DFT results

Task: estimate the HSE06 result for orthorhombic BaSi2 ((010) in-plane biaxial strain of -1.5%).
Answer: theoretical smallest direct gap 1.378 eV
Measurements on BaSi2 (Pnma) find a smallest direct gap of 1.39 eV (film, 500 nm, 295 K, direct absorption edge from photocurrent spectrum).

Task: estimate the HSE06 result for CsCuZnSe2 [Cmme].
Answer: theoretical smallest direct gap 3.215 eV and hole mass (harmonic mean over directions) 0.952 m_e

Task: estimate the r2SCAN+rVV10 result for C22H14N2 [P21/c] (under 4 GPa pressure).
Answer: theoretical smallest direct gap 2.133 eV

Task: estimate the MGGAC result for Ga4AlBN6 [P3m1].
Answer: theoretical smallest direct gap 3.040 eV

Q: What does HSE06 give for Sr4PBiS [I4mm]?
A: The theoretical smallest direct gap is 1.053 eV.

Q: What does r2SCAN+D3(BJ) give for Cs2HAuI6 [I4/mmm]?
A: The theoretical smallest direct gap is 1.140 eV.

Q: What does RS-DDH give for C51H33Cl3O4S4 [P1]?
A: The theoretical smallest direct gap is 4.729 eV.

Q: What does HSE06 give for zinc-blende MgSe [F-43m] ((001) in-plane biaxial strain of +3%)?
A: The theoretical smallest direct gap is 3.426 eV, the median energy of the optical transitions is 7.282 eV, the energy relative to the unstrained cell is 6.329 meV/atom and the mean in-plane stress, positive in tension is 1.258 GPa.
Measurements on unstrained MgSe (zincblende, F-43m) find a band gap of 4.0 eV.

Q: What does r2SCAN give for In3Ga4AlP8 [Pm]?
A: The theoretical smallest direct gap is 1.439 eV.

Task: estimate the PBE0 result for Ba4Bi2S [I4/mmm].
Answer: theoretical smallest direct gap 1.488 eV

Task: estimate the HISS result for C3H3N7S3 [P-1] (at 4.5 GPa).
Answer: theoretical smallest direct gap 1.467 eV

Q: What does vdW-DF-C09 give for As2SSe2 [R-3m]?
A: The theoretical smallest direct gap is 0.533 eV.

Q: What does HISS give for LaBi2O4Cl [P4/mmm] ((001) in-plane biaxial strain of +1%, no out-of-plane cell relaxation)?
A: The theoretical smallest direct gap is 3.163 eV, the hole mass (harmonic mean over directions) is 0.937 m_e and the median energy of the optical transitions is 7.975 eV.
Measurements on unstrained LaBi2O4Cl (P21/c) find a band gap of 2.79 eV (powder, optical absorption edge).

Q: What does HSE06 give for Cs2RbLaF6 [Fm-3m]?
A: The theoretical smallest direct gap is 7.630 eV.

Task: estimate the GW (G₀W₀@r2SCAN) result for NaKMg2BiSb [Aem2].
Answer: theoretical smallest direct gap 1.320 eV

Q: What does MS2 give for LuNbN2 [P63/mmc]?
A: The theoretical smallest direct gap is 0.336 eV.